Computed values

Crystal; Symmetry; Case; Method; Remark; Result; observed
Ti2N; Pmmn; -; PBEsol; -; formation energy per atom -1.38 eV atom⁻¹; Ti2N (P42/mnm): formation enthalpy -397.4 kJ/mol (handbook value quoted as experimental)
PdLaAs; F-43m; -; HSE06; -; "density 7.435 g/cm³; average nearest-neighbor distance 2.853 Å; unit cell dimension a 6.589 Å; average As-site bond length (4 nearest neighbors) 2.853 Å"; -
ordered AuGaSe0.5Te1.5; C2; -; r2SCAN; -; formation energy per atom -0.29 eV atom⁻¹; -
Al4Ti2Lu; I4/mmm; -; PBEsol; -; B0 103 GPa; -
NiRhSc2; P4/mmm; -; HSE06; -; B0 131 GPa; -
ordered Cd0.6Zn0.4Se0.4Te0.6; R3m; -; PET-OMAD-S (machine-learned potential); without LO-TO splitting; top zone-centre optical mode 198 cm^-1; -
ordered CaAuAs0.5P0.5; P3m1; sheared by +1.8% between the [0001] and [11-20] axes; PBEsol; -; theoretical band gap 0.00 eV; -
ordered Si0.75Ge0.25TeI; P1; -; HSE12s; -; theoretical band gap 1.44 eV; -